Computed values

* FeNi [Pm-3m]: DFT-LDA (remark: doubtful: it includes the strain energy of another functional's geometry) energy relative to the C2/m structure 127.8 meV/atom
* Al4PSb2As [Pm]: MACE-MPA-0 (machine-learned potential) energy of formation -0.33 eV per atom
* WNb [I4₁/amd], ε_biax = -3% in the (110) plane, all other strains zero: DFT (PBE) density of states at the Fermi level 0.589 states/eV per atom, energy relative to the unstrained cell 55.57 meV/atom, mean in-plane stress, positive in tension -18.50 GPa
* Cu₂NiCo [P3m1], ε_biax = -2.4% in the (0001) plane, all other strains zero: DFT (PBE) net moment 0.44 μB per atom
* Zr₃Hf₄N₇ [R-3m]: DFT (PBEsol) volume 11.5 Å³ per atom
* Ge3SiO8 [P2], +1% biaxial strain in the (001) plane, other dimensions held: rigid-ion Morse (force field) energy relative to the unstrained cell 2.709 meV/atom, mean in-plane stress, positive in tension 4.541 GPa
* cubic diamond (carbon), under biaxial strain of +1% in the (001) plane: PBE+D3(BJ) energy relative to the unstrained cell 3.942 meV/atom, mean in-plane stress, positive in tension 11.23 GPa
* SnIn₆ [C2/m], under biaxial strain of -0.75% in the (001) plane: SCAN (remark: doubtful: the k-mesh, or the interpolation on it, may be too coarse) density of states within about 0.2 eV of the Fermi level 0.420 states/eV per atom
* W₂TaNb [Cmm2]: DFT (PBE) density of states within about 0.2 eV of the Fermi level 0.692 states/eV per atom, mean Fermi velocity 5.613 10⁵ m/s
* TaLaPb₂O₆ [P4/mmm]: r2SCAN meta-GGA density 8.509 g/cm³, mean distance to the nearest neighbour 2.246 Å, lattice constant a 4.332 Å, lattice constant c 8.632 Å, mean distance from the La site to its 6 nearest neighbours 2.249 Å
* PbZrS₄ [P3m1]: rev-vdW-DF2 theoretical band gap 0.31 eV
* FeNi₃ [R-3m], under biaxial strain of +2% in the (0001) plane: SevenNet-0 (machine-learned potential) volume 11.2 Å³ per atom [experimental value: unstrained FeNi3 (Pm-3m): volume = 11.14 Å³/atom (diffraction)]
* Zn2SnGeO6 [C2/m], +2% uniaxial strain along [001]: PET-MAD-S 1.6 (machine-learned potential) energy relative to the unstrained cell 3.230 meV/atom, uniaxial stress, positive in tension 4.539 GPa
* ReWSr₂O₆ [Fm-3m]: DFT (PBE) (remark: doubtful: it includes the strain energy of another functional's geometry) energy of formation -2.19 eV per atom
* C40 tungsten disilicide: DFT (PBEsol) (remark: doubtful: the gap is so narrow that the bands may be crossed or inverted) theoretical smallest direct gap 0.678 eV
* NbBiLi₂O₆ [R-3]: PET-OMAD-S (machine-learned potential) lowest optical phonon at the zone centre (negative if imaginary) 122.6 cm⁻¹
* Ti2CoCu [P4/mmm]: DFT (PBE) (remark: doubtful: it includes the strain energy of another functional's geometry) energy of formation -0.19 eV per atom
* α-quartz silica [P3₂21], ε_[0001] = +2%, uniaxial: DFT (PBE) lattice constant a 5.018 Å, lattice constant c 5.628 Å, density 2.439 g/cm³, mean distance to the nearest neighbour 1.626 Å, shortest distance from O to its first shell of neighbours 1.626 Å, longest distance from O to its first shell of neighbours 1.629 Å [experimental value: unstrained SiO2 (alpha-quartz, P3121): a = 4.913, c = 5.405 Å (powder XRD); unstrained SiO2 (β-quartz (low-temperature form, trigonal), P3121): density = 2.65 g/cm³ (293 K)]
* NbRb₃Se₄ [I-42m], 1.5 GPa: revTPSS mean electron mass 1.15 electron masses
* WMoO6 [P21/m], -3% uniaxial strain along [001], other dimensions held: rev-vdW-DF2 hole mass (harmonic mean over directions) 1.760 m_e, energy relative to the unstrained cell 1.911 meV/atom, uniaxial stress, positive in tension -1.195 GPa
* MgCa₂Li [Fm-3m]: DFT (PBE) theoretical band gap 0.00 eV
* AgY₆Zn [P-6m2], in the MgY₆Ag lattice: PBE+SOC theoretical band gap 0.00 eV
* neodymium oxychloride (NdOCl) [Cmme]: DFT (PBEsol) (remark: doubtful: the gap is so narrow that the bands may be inverted) mean electron mass 5.34 electron masses
* LaCu2 [P6/mmm], at 2 GPa: WC density of states within about 0.2 eV of the Fermi level 0.609 states/eV per atom, mean Fermi velocity 5.325 10⁵ m/s